DFT results

1. InAl2S3 in C2/m: r²SCAN+D3(BJ) average S-site bond length (3 nearest neighbors) 2.397 Å
2. Ti8MgCd3 in C2/m: r²SCAN E_f -0.08 eV atom⁻¹
3. AgCuAl2 in R3m: HSE computed energy band gap 0.00 eV
4. HfVPtS6 in P3m1, on the lattice of HfNbPtS6: HSE maximum local spin moment 1.165 μ_B
5. AgRhS2 in P-3m1, using the NaRhS2 cell parameters: r²SCAN+D3(BJ)-ATM (remark: without LO-TO splitting) highest-frequency Γ mode without LO–TO splitting 304 cm⁻¹
6. Rh2CuAl2 in P3m1: GGA-PBEsol electrical resistivity at 300 K 23.2 uOhm cm
7. KNa2POS3 in Cm: SevenNet-l3i5 (machine-learned potential) lowest zone-center optical phonon frequency (negative if imaginary) 69.85 cm⁻¹
8. CaAs2N4 in Cc: PET-OMat-S (machine-learned potential) elastic Debye temperature θ_D 421.4 K
9. IrAg3 in Cmmm, using the IrRh3 cell parameters: GGA-PBEsol electron-phonon coupling strength λ 0.224, electron mean free path at 300 K 17.53 nm
10. LaRh2NiB in P4/mmm: HSE bulk modulus K 170 GPa
11. LiAl2NbO6 in R3: r²SCAN (remark: without LO-TO splitting) highest-frequency Γ mode without LO–TO splitting 750 cm⁻¹
12. Ag2CdGeS2TeSe in P1: PET-MAD-S 1.6 (machine-learned potential) E_f -0.37 eV atom⁻¹
13. Ca2AsPS6 in R3: rev-vdW-DF2 atomic volume 24.0 Å³ per atom
14. Pb5SSe4 in R3m: r²SCAN hole effective mass (harmonic mean over directions) 0.608 m_0
15. Cu7Ge in Fm-3m: GFN1-xTB (tight binding) lowest zone-center optical phonon frequency (negative if imaginary) 57.30 cm⁻¹
16. Cd2AlPO2 in Cmc2_1: GGA-PBEsol E_f -1.13 eV atom⁻¹
17. SrGeAs2O8 in C2/m: MACE-MPA-0 (machine-learned potential) lowest zone-center optical phonon frequency (negative if imaginary) -30.78 cm⁻¹
18. CdCN2 in R-3m: LDA atomic volume 12.6 Å³ per atom [experiment: volume = 13.10 Å³/atom (diffraction)]
19. CaSn2S3 in I4/mmm: mTASK m_e* 0.19 m_0
20. Ag2La3In in P4/mmm, using the Mg2La3In cell parameters: LDA (remark: doubtful: the average over energy may be far from the value at the Fermi level itself, and can even change the other way) near-Fermi-level density of states (DOS, window half-width ≈ 0.2 eV) 1.146 states/eV per atom
21. BaSbAs in P3m1: optB88-vdW (remark: doubtful) ⟨v_F⟩ 6.459 10⁵ m/s
22. Mg2SnGeO6 in R3: GGA-PBEsol m_e* 0.31 m_0
23. Mn2CoAl in F-43m, (110) plane strained biaxially by -3%: HSE computed energy band gap 0.00 eV
24. MnNi7 in Fm-3m, (001) plane strained biaxially by -2.25%: GGA-PBEsol lowest zone-center optical phonon frequency (negative if imaginary) 135.3 cm⁻¹
25. D019 Fe3Sn in P63/mmc: SCAN magnetic moment per atom 1.96 μ_B/atom [experiment: net moment = 1.7 μB/atom (at 2 K, by SQUID magnetometry, on a single crystal)]
26. HgPbSe2 in Cm, under 4 GPa pressure: GGA-PBEsol computed E_g^dir 0.918 eV
27. β-Ga2O3 in C2/m, +2.4% biaxial strain in the (100) plane, other dimensions held: PET-OMat-S (machine-learned potential) ΔE vs. the undeformed cell 13.32 meV per atom, mean in-plane normal stress in the tension-positive convention 7.633 GPa
28. Pb2MgN6C6O6 in R-3: HSE lowest zone-center optical phonon frequency (negative if imaginary) 52.36 cm⁻¹
29. L12 Fe3Pt in Pm-3m, -1.2% biaxial strain in the (110) plane: MEAM (force field) lowest zone-center optical phonon frequency (negative if imaginary) 143.5 cm⁻¹
30. TeO2 in Pmc2_1: SevenNet-0+D3(BJ) (machine-learned potential) atomic volume 14.3 Å³ per atom [experiment: TeO2 (P41212): volume = 14.66 Å³/atom (diffraction)]
31. Na2PdF6 in P-3m1: r²SCAN ρ 4.034 g cm⁻³, mean NN distance 2.058 Å, a-axis length 5.483 Å, cell parameter along the c axis 4.211 Å, average Na-site bond length (12 nearest neighbors) 2.676 Å
32. Nb2Ru2CN in Imm2: PET-OMAD-S (machine-learned potential) bulk modulus K 228 GPa